compound & symmetry & system & lab value & functional & remark & highest-frequency Γ mode without LO–TO splitting [cm-1] \\
\hline
Pb3SeTe2 & P-3m1 & - & - & r²SCAN & without LO-TO splitting & 131 \\
InScY2N4 & Cmmm & -1% uniaxial deformation along [010] & - & SevenNet-l3i5 (machine-learned potential) & without LO-TO splitting & 580 \\
tiemannite (HgSe) & - & - & highest zone-centre phonon 133 cm⁻¹ (90 K, Raman scattering) & MACE-MPA-0 (machine-learned potential) & without LO-TO splitting & 104 \\
Ca2SeF2 & I4/mmm & - & - & GGA-PBEsol & without LO-TO splitting & 362 \\